DFT results

LiAuH2 (lithium gold hydride) [R-3m] by DFT-r2SCAN → frequency of the lowest Γ-point optical mode (negative values denote imaginary frequencies) 225.0 cm⁻¹
ZnIn2SnN4 (zinc indium tin nitride) [I-4] by MACE-MPA-0+D3(BJ) (machine-learned potential) → E_f -0.1 eV/atom
Sr2MgAg [P4mm] by DFT-PBEsol → volume per atom 32 Å³/atom
Hg2SiS4 [I-42m] by r²SCAN+SOC → volume per atom 25 Å³/atom
K2PbHfTe4 [P2/m], at 0.5 GPa by DFT-HSE06 → unit-cell parameter a 7.881 Å, b lattice parameter 4.372 Å, c lattice constant 8.419 Å, ρ_calc 5.816 g/cm3, average nearest-neighbor distance 3.096 Å, shortest Hf nearest-neighbour distance 2.879 Å
Mg2CdHgTe4 [P3m1], -2% biaxial strain in the (0001) plane by WC → calculated smallest direct gap 0.646 eV
RbHgAlF6 [P312] by DFT-r2SCAN → frequency of the lowest Γ-point optical mode (negative values denote imaginary frequencies) 35.44 cm⁻¹, average ε∞ 2.051, orientationally averaged refractive index in the long-wavelength limit 1.432, signed birefringence (nε − nω) -0.084
Sc2TiB6 (scandium titanium boride) [P6/mmm] by DFT (LDA) → E_f -1.0 eV/atom
Ag2Ru5 [I4/mmm] by MACE-MPA-0 (machine-learned potential) → Hill-averaged shear modulus GH 94.13 GPa, Young's modulus E in the Hill approximation 240.2 GPa, C11 401.1 GPa, C12 63.07 GPa, C13 118.7 GPa, C33 233.3 GPa
In3GaPSb3 [R3m] by DFT-PBEsol (remark: without LO-TO splitting) → ω_max(Γ) 296 cm⁻¹
Mg2HgZn2Se5 (magnesium mercury zinc selenide) [I-4m2], at 1.5 GPa by DFT-r2SCAN → unit-cell parameter a 4.108 Å, c lattice constant 29.36 Å, ρ_calc 5.194 g/cm3, average nearest-neighbor distance 2.498 Å, shortest Hg nearest-neighbour distance 2.639 Å, distance from Hg to its farthest first-shell neighbor 2.639 Å
InSbS3 [C2/m] by HSE06+D3(BJ) → frequency of the lowest Γ-point optical mode (negative values denote imaginary frequencies) -27.56 cm⁻¹
MgScTiCSn [Pmmm], +2.25% uniaxial strain along [010] by DFT (LDA) → average DOS within approximately ±0.2 eV of the Fermi level 0.584 states/eV per atom, strain energy per atom 4.456 meV/atom, uniaxial stress (tension positive) 4.131 GPa
HgMg3S3Se [R3m] by PBEsol+D3(BJ) → mh* (harmonic average over directions) 0.392 m_0
Zr-Pd compound ZrPd3 [I4/mmm] by DFT-PBEsol → average DOS within approximately ±0.2 eV of the Fermi level 0.382 states/eV per atom, average band velocity magnitude at EF 4.787 10⁵ m/s, Hill-averaged shear modulus GH 78.91 GPa, Young's modulus E in the Hill approximation 208.2 GPa, C11 254.1 GPa, C12 160.5 GPa
wurtzite InSb [P6_3mc], -0.75% uniaxial strain along [0001] by PET-OMat-S (machine-learned potential) (remark: without LO-TO splitting) → ω_max(Γ) 164 cm⁻¹ [experiment: unstrained InSb (zinc blende, F-43m): highest zone-centre phonon = 180 cm⁻¹ (Raman spectroscopy)]
Hf-Ti-Zn compound HfTi2Zn3 [P4/mmm] by DFT-HSE06 (remark: without LO-TO splitting) → ω_max(Γ) 247 cm⁻¹
LiTiNO [Pmmn] by SevenNet-l3i5+D3(BJ) (machine-learned potential) → Hill-averaged shear modulus GH 97.47 GPa, Young's modulus E in the Hill approximation 240.3 GPa, Voigt-Reuss-Hill Poisson ratio ν_VRH 0.233, longitudinal wave velocity of the polycrystalline aggregate 8.425 km s⁻¹, transverse elastic wave velocity in the polycrystal 4.971 km s⁻¹, Debye temperature from elastic constants 790.5 K
Z-phase TaCrN [P4/nmm] by MACE-MPA-0 (machine-learned potential) → E_f -0.8 eV/atom
PtRu3 [Pm-3m] by DFT-r2SCAN → intrinsic resistivity at 300 K 9 μΩ·cm
Co2InGe2 (cobalt indium germanide) [P-3m1] by DFT-r2SCAN → E_f 0.1 eV/atom
Nb3Rh [Pm-3n], +0.75% biaxial strain in the (001) plane by DFT-r2SCAN → volume per atom 17 Å³/atom [experiment: unstrained Nb3Rh (Pm-3n): volume = 16.73 Å³/atom (diffraction)]
Au5AgZn [P4/mmm] by DFT-r2SCAN → E_f -0.1 eV/atom
Ca2In2S5 [P-3m1] by PET-MAD-S 1.6+D3(BJ) (machine-learned potential) → C44 11.17 GPa, Voigt-Reuss-Hill Poisson ratio ν_VRH 0.324
La-Ti-Ga compound LaTi2Ga2 [I4/mmm], on the lattice of LaSc2Ga2 by WC → magnetization M 0.4 μB/atom
MgHg2ZnSe4 (magnesium mercury zinc selenide) [P-42m] by PET-OMat-S (machine-learned potential) → C44 24.81 GPa, Voigt-Reuss-Hill Poisson ratio ν_VRH 0.330, longitudinal wave velocity of the polycrystalline aggregate 3.367 km s⁻¹, transverse elastic wave velocity in the polycrystal 1.694 km s⁻¹, Debye temperature from elastic constants 186.5 K
Al3BN2P2 [P-4m2] by PET-OMAD-S (machine-learned potential) → C44 105.3 GPa, Voigt-Reuss-Hill Poisson ratio ν_VRH 0.286, Vickers hardness (empirical model) 11.00 GPa, longitudinal wave velocity of the polycrystalline aggregate 9.088 km s⁻¹, transverse elastic wave velocity in the polycrystal 4.974 km s⁻¹, Debye temperature from elastic constants 705.8 K
Mg-Ir-Pd compound Mg6IrPd2 [P-3m1] by LAK → E_f -0.4 eV/atom
Y-Zn-Ga compound Y3Zn2Ga [P-3m1] by PET-OMat-S (machine-learned potential) (remark: without LO-TO splitting) → ω_max(Γ) 164 cm⁻¹
layered hexagonal MgMoN2, -4.5% biaxial strain in the (10-10) plane, other dimensions held by rSCAN → strain energy per atom 91.42 meV/atom, mean in-plane stress σ∥ (positive = tensile) -37.53 GPa
Pd-In-Ga-Al compound Pd4InGaAl4 [C2/m] by DFT-r2SCAN → shortest Al nearest-neighbour distance 2.491 Å, distance from Al to its farthest first-shell neighbor 3.137 Å
B2Al4N5As [P3m1] by DFT-r2SCAN → E_f -0.9 eV/atom